Computed values

Formula, Space group, Case, measured, Method, Remark, Result
AlO6Si2, "C222, No. 21", biaxially strained by -1% in the (001) plane, -, DFT-PBEsol, -, electronic density of states near the Fermi level (within about 0.2 eV) 0.688 states/eV per atom; strain energy 0.967 meV/atom; mean biaxial stress (tension positive) -0.797 GPa
Al5As2P3, "I-4m2, No. 119", biaxially strained by -1.5% in the (110) plane, -, HSEsol, -, theoretical band gap Eg 1.93 eV
LuScSe8Ta2, "Cm, No. 8", biaxially strained by +3% in the (010) plane, -, DFT-PBE, -, electron effective mass m* 0.65 m₀
Pd, "Fm-3m, No. 225", -, volume 14.75 Å³/atom (diffraction), SCAN, -, mean atomic volume 14.8 Å³ per atom
NbC, P63/mmc, on the lattice of NbN, -, DFT-PBEsol, -, electronic density of states near the Fermi level (within about 0.2 eV) 0.549 states/eV per atom; average vF 4.302 10⁵ m/s
Li2NbO6Ta, "R-3, No. 148", at 2 GPa, -, DFT-r2SCAN, -, theoretical band gap Eg 3.25 eV
BiO10TaV2, "Pm, No. 6", -, -, DFT-PBE, -, mean atomic volume 14.0 Å³ per atom
CoRh, "P3m1, No. 156", -, -, MACE-MPA-0 (machine-learned potential), -, minimum optical phonon frequency ω_min at the Γ point (imaginary modes negative) 67.11 cm⁻¹
AgPO3, Fd-3m, -, -, PET-MAD-S 1.6+D3(BJ) (machine-learned potential), -, minimum optical phonon frequency ω_min at the Γ point (imaginary modes negative) -76.65 cm⁻¹
GeSb2Te4, "I-4m2, No. 119", at 1 GPa, -, DFT-PBEsol, -, volumetric strain -2.011 %
CsInO2, "P63/mmc, No. 194", -, -, WC, -, harmonic mean of the directional hole effective masses 0.840 m₀
CuPt-ordered AsGa2P, -, -, -, rSCAN, -, formation enthalpy -0.48 eV atom⁻¹
BaO8SrW2, "I-4, No. 82", -, -, PET-OMat-S (machine-learned potential), -, minimum optical phonon frequency ω_min at the Γ point (imaginary modes negative) 61.34 cm⁻¹
Ni2PdPtSi4, "Pm, No. 6", biaxially strained by +1.6% in the (001) plane, -, rev-vdW-DF2, -, electronic density of states near the Fermi level (within about 0.2 eV) 0.252 states/eV per atom
Al4Ni3Pt, "P4/mmm, No. 123", -, -, DFT-r2SCAN, -, electronic density of states near the Fermi level (within about 0.2 eV) 0.396 states/eV per atom
GeFe2O4, Fd-3m, +1.2% biaxial strain in the (110) plane, unstrained GeFe2O4 (Fd-3m): volume 10.63 Å³/atom (diffraction), DFT-PBEsol, -, mean atomic volume 10.5 Å³ per atom
L12 Ga3Sc, -, at the lattice parameters of ScAl3, -, DFT-PBE, -, nearest-neighbor distance averaged over all atoms 2.904 Å; average nearest-neighbor distance at the 12-coordinate Ga site 2.904 Å
CNa, "I41/acd, No. 142", "(001)-plane biaxial strain: +2.25%, cell clamped out of plane", -, PET-OMAD-S (machine-learned potential), -, strain energy 4.016 meV/atom; mean biaxial stress (tension positive) 1.557 GPa
Hg2SeTe, "R3m, No. 160", at 3 GPa, -, DFT-PBEsol, -, lattice parameter a 4.395 Å; cell parameter along the c axis 21.54 Å; mass per unit volume 8.402 g/cm3; nearest-neighbor distance averaged over all atoms 2.651 Å; shortest Hg–neighbor distance in the first coordination shell 2.606 Å; maximum distance from Hg to its first-shell neighbors 2.768 Å
Zr3TiC4, Pm-3m, on the lattice of HfZr3C4, -, DFT (LDA), doubtful, electronic density of states near the Fermi level (within about 0.2 eV) 0.149 states/eV per atom
CSi3, P3m1, -, -, DFT-PBEsol, -, electronic density of states near the Fermi level (within about 0.2 eV) 0.250 states/eV per atom; average vF 5.722 10⁵ m/s
RuNbO4, Cmmm, -, -, DFT-r2SCAN, doubtful, mean atomic volume 11.3 Å³ per atom
AlCu2Ni, "Fm-3m, No. 225", at 6 GPa, -, DFT-PBEsol, -, electronic density of states near the Fermi level (within about 0.2 eV) 0.391 states/eV per atom; average vF 8.227 10⁵ m/s
CSi5, P3m1, -, -, GFN1-xTB (tight binding), -, mean atomic volume 18.3 Å³ per atom